[r²SCAN] K2Au2In [Immm]: calculated band-gap energy = 0.00 eV
[PBE] GeO2 [I-43m]: mean atomic volume = 20.7 Å³ per atom [experiment: GeO2 (P42/mnm): volume = 9.20 Å³/atom (diffraction)]
[evGW0 from PBE] K2PdBr2F2 [Cmmm]: evGW0 direct band gap = 3.72 eV
[r²SCAN] CaIr4Be2Zn2 [I4/mmm] (remark: the magnetic order is undecided): maximum local magnetic moment = 0.32 μ_B, net magnetization = 0.13 T, absolute spin polarisation at the Fermi level = 23 %, energy change from FM to the most stable non-FM ordering = -0.1 meV per magnetic atom
[r2SCAN+rVV10] V6SeS11 [Pm]: mean atomic volume = 17.9 Å³ per atom
[r²SCAN] defect stannite zinc indium selenide: mean atomic volume = 27.6 Å³ per atom [experiment: ZnIn2Se4 (I-4): volume = 26.60 Å³/atom (diffraction)]
[r2SCAN+U fit to orders] cobalt trifluoride (CoF3) [C2/c], transition: Néel: Curie–Weiss temperature ΘCW from exchange parameters fitted to magnetic orderings = -563 K, magnon bandwidth W from a fit to the energies of magnetic configurations = 68 meV, spin-wave velocity vsw from exchange constants fitted to different magnetic orders = 22.7 km s⁻¹
[HSEsol] KYTe2 [R-3m]: calculated direct band gap = 2.97 eV, crystal density = 4.62 g/cm^3, energy above the convex hull of competing phases = -148 meV atom⁻¹
[r2SCAN with independent particles and HSE06's gap, where absorption reaches 1 per μm] strontium hydride (SrH2) [Fm-3m], gap: HSE06, wavelength: 589, thickness: 500 (remark: by direct transitions alone, 2.26 eV above the indirect gap): optical absorption edge taken at α = 1 μm⁻¹ = 4.05 eV
[r2SCAN+U+V] MnF3 [P21/c], element: Mn: mean r2SCAN linear-response U = 6.35 eV, mean linear-response V (metal–ligand, r2SCAN) = 1.54 eV
[r²SCAN] Ta2Co3Si [P63/mmc]: crystal density = 12.55 g/cm^3, energy above the convex hull of competing phases = 11 meV atom⁻¹, energy of cohesion = 6.19 eV atom⁻¹, DOS at the Fermi level = 0.91 per eV per atom
[r2SCAN+rVV10] KBe2F5 [I41]: mean atomic volume = 15.3 Å³ per atom
[DD-RSH-CAM with spin-orbit coupling] LiCuAl2Se4 [Pc]: calculated Eg^dir − Eg (DD-RSH-CAM) = 0.00 eV
[r2SCAN+U] Föppl-structure lithium peroxide: net magnetic moment μ = 0.00 μ_B/atom
[r²SCAN] Li2AuF5 [P21/c]: net magnetic moment μ = 0.00 μ_B/atom
[r2SCAN+rVV10] Cs2Hg3S4 [C2/c], no spin: crystal density = 6.12 g/cm^3, energy of cohesion = 2.49 eV atom⁻¹
[r²SCAN] W3B [Pnma], no spin: mean atomic volume = 13.3 Å³ per atom
[r²SCAN] PdInGa [P4/nmm]: ΔEf = -0.44 eV atom⁻¹
[r²SCAN] RbMgAs [P-6m2]: net magnetic moment μ = 0.00 μ_B/atom
[a test of r2SCAN+U's magnetic order (no splitting calculated)] HfVF6 [Fm-3m]: mean altermagnetic spin-splitting energy calculated with the HSE06 hybrid functional = 0.000 eV
[r²SCAN] CsNaAs2O6 [C2]: net magnetic moment μ = 0.00 μ_B/atom
[r²SCAN] MnFe2P [I-4]: crystal density = 6.88 g/cm^3, energy above the convex hull of competing phases = 76 meV atom⁻¹, energy of cohesion = 4.31 eV atom⁻¹, DOS at the Fermi level = 0.51 per eV per atom
[r²SCAN] NaSbF6 [R-3]: crystal density = 3.54 g/cm^3, energy above the convex hull of competing phases = -193 meV atom⁻¹, energy of cohesion = 3.84 eV atom⁻¹
[r2SCAN+rVV10] Tl2AgSbSe4 [I-42m]: shear modulus of elasticity = 11.9 GPa, Young's modulus of elasticity = 31.4 GPa